When a 2D sheet of cadmium zinc selenide (CdZn₂Se₃) (P2₁/m, no. 11) (1 layer) is calculated with r²SCAN+D4, the theoretical E_g^dir is 2.560 eV.

When a (010)-oriented film of ordered Mg₀.₅Cd₀.₅S (about 13 Å thick) is calculated with PBEsol+D3(BJ), the theoretical E_g^dir is 1.213 eV.

When the ordered Sn₀.₅Ge₀.₅Se₂ (101) surface (P4̄2c, no. 112) (10.1 Å film) is calculated with DFT-HSE06, the theoretical E_g^dir is 2.028 eV.

When the ordered SrSe₀.₈Te₀.₂ (100) surface (I4/m, no. 87) (14.9 Å film) is calculated with DFT-HSE06, the theoretical E_g^dir is 3.013 eV.

When the ordered In₀.₈Ga₀.₂P₀.₈As₀.₂ (100) surface (I4̄m2, no. 119) (6.2 Å film) is calculated with HISS+SOC, the theoretical E_g^dir is 1.694 eV.

When the ullmannite-type IrBiTe (001) surface (6.5 Å film) is calculated with r²SCAN+SOC, the theoretical E_g^dir is 0.348 eV.

We ran r²SCAN+rVV10 on the (100) face of potassium lithium antimonide (KLi₂Sb) (Pmmn, no. 59) (14.2 Å film) and found that its theoretical E_g^dir is 1.545 eV.

When the (010) face of strontium gold phosphide (SrAuP) (Cmc2₁, no. 36) (11.5 Å film) is calculated with DFT-HSE06, the theoretical E_g^dir is 0.588 eV.

When a 2D sheet of ordered HfS₁.₄Se₀.₆ (Cm, no. 8) (1 layer) is calculated with r²SCAN+D3(BJ), the theoretical E_g^dir is 1.359 eV.

When the (110) face of potassium thallium chloride (KTlCl₂) (Fm3̄m, no. 225) (5.3 Å film) is calculated with DFT-HSE06, the theoretical E_g^dir is 5.034 eV.

When the Rb₂KOCl (110) surface (Cmcm, no. 63) (7.9 Å film) is calculated with DFT-r2SCAN, the theoretical E_g^dir is 1.090 eV.

When the (100) face of silver cadmium gallium sulfide (AgCd₂GaS₄) (I4̄2m, no. 121) (5.7 Å film) is calculated with DFT-HSE06, the theoretical E_g^dir is 2.546 eV. In experiments on bulk AgCd2GaS4 (Pmn21), the band gap is 2.28 eV (single crystal, 297 K, optical absorption edge).